Calculated properties

## Cd3SSeTe (Imm2)
Stillinger-Weber (force field) results
V/N: 28.6 Å^3/atom

## PbSnCd<sub>2</sub>As<sub>4</sub> (I-42m)
BEEF-vdW results
V/N: 31.1 Å^3/atom

## VTa<sub>4</sub>N<sub>5</sub> (P-6m2)
HISS results
V/N: 10.1 Å^3/atom

## SnSiGe2 (P3m1), +3% biaxial strain in the (0001) plane
PET-OMat-S (machine-learned potential) results
V/N: 27.2 Å^3/atom

## rock-salt TaC (Fm-3m)
SevenNet-0 (machine-learned potential) results
V/N: 11.3 Å^3/atom
observed: volume = 11.04 Å³/atom (diffraction)

## chalcopyrite InAgTe<sub>2</sub>, 1.5 GPa
PET-MAD-S 1.6 (machine-learned potential) results
V/N: 32.9 Å^3/atom
observed: InAgTe2 (I-42d) at ambient pressure: volume = 33.02 Å³/atom (diffraction)

## InNi<sub>2</sub>Ti<sub>2</sub>Sb (I-42d)
PBEsol+U results
V/N: 16.4 Å^3/atom

## VGe<sub>2</sub> (I4/mmm)
BEEF-vdW results
V/N: 14.9 Å^3/atom

## Rh<sub>2</sub>B<sub>3</sub> (P6<sub>3</sub>/mmc)
r2SCAN meta-GGA results
V/N: 9.7 Å^3/atom

## SrBaF<sub>2</sub> (R-3m), biaxial ε<sub>∥</sub> = +1.5%, (0001) plane
HSE06 hybrid DFT results
V/N: 29.2 Å^3/atom

## TiZrTe<sub>4</sub> (P2/m)
r2SCAN+D3(BJ) results
V/N: 28.8 Å^3/atom

## Ti<sub>2</sub>LaCsO<sub>6</sub> (C2/m)
HSE06 hybrid DFT results
V/N: 17.4 Å^3/atom

## Co<sub>2</sub>ScBSi (I4mm)
r2SCAN+rVV10 results
V/N: 11.5 Å^3/atom

## Sn<sub>2</sub>ZrS<sub>3</sub>Se<sub>3</sub> (P3m1), under uniaxial strain of -0.75% in the [11-20] direction
r2SCAN+D3(BJ) results
V/N: 24.3 Å^3/atom

## C6N6O3 (P63/m), at 1 GPa
r2SCAN+D3(BJ) results
V/N: 12.1 Å^3/atom

## CuAgCaSi<sub>2</sub> (I-4m2), 6 GPa
GGA-PBEsol results
V/N: 16.2 Å^3/atom

## Ac2NTeI (C2/m)
PET-MAD-S 1.6 (machine-learned potential) results
V/N: 34.4 Å^3/atom

## pyrite-type MgO<sub>2</sub>
r2SCAN meta-GGA results
V/N: 9.4 Å^3/atom

## Zn2STe (R3m)
r2SCAN+rVV10 results
V/N: 23.6 Å^3/atom

## Ge3Si2 (Imm2)
r2SCAN meta-GGA results
V/N: 21.6 Å^3/atom

## Ba<sub>2</sub>Ge<sub>3</sub>Si (P-6m2)
AM05 results
V/N: 27.2 Å^3/atom

## GeSi<sub>2</sub> (I4<sub>1</sub>/amd), 1.5 GPa
Tersoff (force field) results
V/N: 20.5 Å^3/atom

## Pt<sub>3</sub>TiS<sub>6</sub>Te<sub>2</sub> (P3m1)
r2SCAN+D3(BJ) results
V/N: 20.4 Å^3/atom

## alpha-SnS (Pnma)
PET-OMat-S (machine-learned potential) results
V/N: 25.7 Å^3/atom
observed: volume = 24.54 Å³/atom (diffraction)

## Sc<sub>4</sub>As<sub>3</sub>Se (Pm-3m)
r2SCAN meta-GGA results
V/N: 20.4 Å^3/atom

## BiSrBaSbO<sub>6</sub> (Cm)
SevenNet-0 (machine-learned potential) results
V/N: 15.8 Å^3/atom

## K2Mg3SiP4 (C222)
GGA-PBEsol results
V/N: 23.7 Å^3/atom

## Au<sub>4</sub>V (C2/m)
r2SCAN meta-GGA results
V/N: 17.0 Å^3/atom

## SnZr<sub>2</sub> (I4/mmm)
HSE06 hybrid DFT results
V/N: 22.3 Å^3/atom

## Hf<sub>3</sub>C<sub>2</sub>N (P-3m1)
GGA-PBEsol results
V/N: 12.0 Å^3/atom

## Rh3Ir (Pm-3m), +3% uniaxial strain along [001]
PET-OMat-S (machine-learned potential) results
V/N: 14.3 Å^3/atom

## ZrSrO<sub>3</sub> (R3c)
SG4 results
V/N: 13.8 Å^3/atom
observed: ZrSrO3 (Pnma): volume = 13.79 Å³/atom (diffraction)